DFT results

When Ir (Fm-3m) is measured, the shear modulus is 210 GPa (fcc), the Young's modulus is 524 GPa (annealed), the C11 is 600 GPa (fcc, single crystal, 298 K) and the C12 is 252 GPa (0 K).
Q: What does DFT (PBEsol) give for fcc Ir (space group Fm-3m)?
A: The total density of states (TDOS) at EF is 0.920 states/eV per atom, the mean Fermi velocity ⟨vF⟩ is 7.998 10⁵ m/s, the shear modulus (VRH average) is 242.5 GPa, the polycrystalline Young's modulus (Hill) is 603.0 GPa, the elastic constant C11 is 648.7 GPa and the elastic constant C12 is 262.4 GPa.

Q: What does rVV10 give for MoReTe4 (space group P-6m2)?
A: The total density of states (TDOS) at EF is 0.659 states/eV per atom, the spin polarisation in the vicinity of the Fermi level is 27.08 % and the highest spin magnetic moment among all atomic sites is 0.429 Bohr magnetons.

Task: estimate the rev-vdW-DF2 result for HfZrN (space group Cmmm) (pressurized to 8 GPa).
Answer: total density of states (TDOS) at EF 0.472 states/eV per atom

Q: What does r2SCAN+D3(BJ) give for Al2NAs (space group P3m1) (lattice parameters set to Al2NP values)?
A: The total density of states (TDOS) at EF is 0.104 states/eV per atom.

Q: What does DFT (PBEsol) give for Cs2ZrF4Br2 (space group P4/mmm) (-1% uniaxial strain along [001])?
A: The total density of states (TDOS) at EF is 0.393 states/eV per atom, the strain energy per atom is 0.183 meV atom⁻¹ and the uniaxial stress (tension positive) is -0.193 GPa.

Experiment gives unstrained MnTe (NiAs type, P63/mmc) an ordered moment of 5 μB (for Mn).
Task: estimate the DFT (PBEsol) result for MnTe (space group Fm-3m) (under biaxial strain of +1% in the (111) plane) (remark: not the ground state).
Answer: total density of states (TDOS) at EF 0.738 states/eV per atom, mean Fermi velocity ⟨vF⟩ 5.237 10⁵ m/s, spin polarisation in the vicinity of the Fermi level -34.37 %, highest spin magnetic moment among all atomic sites 3.913 Bohr magnetons, strain energy per atom 1.205 meV atom⁻¹ and direction-averaged in-plane stress σip (positive for tension) 0.844 GPa

Q: What does DFT (PBEsol) give for WPI (space group P-6m2)?
A: The total density of states (TDOS) at EF is 0.484 states/eV per atom.

Q: What does WC give for Co2Cu2InTl (space group P-6m2)?
A: The total density of states (TDOS) at EF is 0.648 states/eV per atom, the spin polarisation in the vicinity of the Fermi level is -34.22 % and the highest spin magnetic moment among all atomic sites is 1.291 Bohr magnetons.